At the DFT-r2SCAN level, Al2Ga2Rh2Mn (R-3m, rhombohedral) shows a bulk modulus of 147 GPa.
According to DFT-r2SCAN, a (111)-oriented surface of Al2BeSiO6 (Pmna, orthorhombic) has a surface energy σ of 1.7 J m⁻².
At the DFT-r2SCAN level, Mo6Mg5O15 (I-4m2, tetragonal) shows a computed bandgap of 0.0 eV.
According to DFT-r2SCAN, AlNb3Hf2GeSi2 (Pnma, orthorhombic) has a bulk modulus of 170 GPa.
According to DFT-r2SCAN, a (0001)-oriented surface of Ti4MgC2N3 (P3m1, trigonal) has a surface energy σ of 1.9 J m⁻².
According to DFT-r2SCAN, RbAsF6 (R-3m) has a volumetric mass density of 3.60 g/cm^3, a signed distance to the hull of all other phases (positive above) of 14 meV/atom and a cohesion energy of 3.75 eV atom⁻¹.
According to DFT-r2SCAN, CuNiH (P4/nmm, tetragonal) has a ΔHf of 0.0 eV atom⁻¹.
At the DFT-r2SCAN level, the (0001) surface of K2BaAu4 (R-3m) shows a surface energy σ of 0.1 J m⁻².
According to DFT-r2SCAN, CoMgSi (Pnma, orthorhombic) has a volumetric mass density of 4.50 g/cm^3, a signed distance to the hull of all other phases (positive above) of 11 meV/atom, a cohesion energy of 4.01 eV atom⁻¹ and a total DOS at the Fermi energy of 0.53 per eV per atom.
According to DFT-r2SCAN, MgZnGaS3Cl (Pc) has a r2SCAN high-frequency relative permittivity of 4.26.
According to a calculation of effective masses (r2SCAN on HSE06's structure, without spin-orbit coupling), Zn2LiBS4 (Pna2_1, orthorhombic) has an energy separation to the next band at the valence band maximum of 0.21 eV.
At the DFT-r2SCAN level, InNi4Ho (Cmmm, orthorhombic) shows a cell volume per atom of 15 Å³/atom.
At the DFT-HSE06 level, In2Ba3Te4 (P-3m1, trigonal) shows a computed bandgap of 1.3 eV.
According to DFT-r2SCAN, a dilute Cu dopant in V11Hf9Si10 (Pmm2, orthorhombic) has a solution energy of Cu relative to its pure element of 1.14 eV, a dissolution energy of copper at saturation of 1.14 eV, a relaxation volume of the Cu solute of 0.3 Å3 and a ΔH_sol(saturation) − ΔH_sol(elemental reference) of 0.00 eV.
At the DFT-r2SCAN level, SnPbO3 (Ima2, orthorhombic) shows a ΔHf of -1.6 eV atom⁻¹.
According to r2SCANh, KMg7Zn15GaN16 (P3m1) has a volumetric mass density of 5.43 g/cm^3 and a signed distance to the hull of all other phases (positive above) of 88 meV/atom.
At the r2SCAN+rVV10 level, InAlSi2Te6 (I4/mcm) shows a cell volume per atom of 34 Å³/atom.
According to r2SCAN+rVV10, InPr5As4 (Cmcm, orthorhombic) has a cell volume per atom of 29 Å³/atom.
At the DFT-r2SCAN level, the (12-38) surface of Ti3Co4Ga (R-3m) shows an E_vac − EF of 3.8 eV.
At the r2SCAN+rVV10 level, Cd2SiAs2Br2 (I-42d, tetragonal) shows a total magnetic moment per atom of 0.0 μB/atom.
According to DFT-r2SCAN, antiperovskite PbCa3O (Pm-3m, cubic) has a volumetric mass density of 5.04 g/cm^3, a signed distance to the hull of all other phases (positive above) of -47 meV/atom and a cohesion energy of 4.15 eV atom⁻¹.
According to DFT-HSE06, VRhO4 (Cmcm, orthorhombic) has a computed smallest direct band-gap energy Eg,dir of 2.36 eV and a computed band gap with SOC of 2.14 eV.
According to r2SCAN+rVV10, Au3NbTe4 (P-43m) has a modulus of rigidity of 19 GPa and an E of 47 GPa.
At the DFT-r2SCAN level, the (100) surface of NaHfO(AsO4) (C2/c) shows an ionization potential of 7.3 eV.
According to r2SCAN+U, a (102)-oriented surface of MoTeO6 (P2_1, monoclinic) has a surface energy σ of 0.8 J m⁻².
According to DFT-HSE06, ordered Ga0.75Al0.25N (Cmc2_1, orthorhombic) (carriers: holes) has a minimum effective mass of holes over all directions at the HSE06 level of 1.35 m_0, a mh* in the heaviest direction (HSE06) of 1.96 m_0, an assured hole density-of-states effective mass (HSE06) of 2.08 m_0, a p-type Fermi surface complexity factor calculated with the HSE06 hybrid functional of 1.5, an assured Nv*K* for holes (HSE06) of 1.5 and a minimum vertical separation between the two highest valence bands near the VBM (HSE06) of 0.00 eV.
According to r2SCAN+U, FeYGe2O7 (P2_1/c, monoclinic) has a cell volume per atom of 12 Å³/atom. As measured, FeYGe2O7 (P21/m) has a volume of 12.26 Å³/atom (diffraction).
At the DFT-HSE06 level, Bi4La2O9 (C2, monoclinic) shows a computed smallest direct band-gap energy Eg,dir of 2.56 eV and a computed band gap with SOC of 2.39 eV.
According to DFT-HSE06, BeSiP2 (R32, rhombohedral) has a total magnetic moment per atom of 0.0 μB/atom.
At the DFT-r2SCAN level, Mo3ZnS4 (P1, triclinic) shows a cell volume per atom of 18 Å³/atom.
According to r2SCAN+rVV10, In6AgTl3Li2Se12 (C2/m, monoclinic) has a modulus of rigidity of 27 GPa and an E of 70 GPa.
According to r2SCAN+rVV10, the (130) surface of N3SO2F (Cc) has a surface energy σ of 0.1 J m⁻².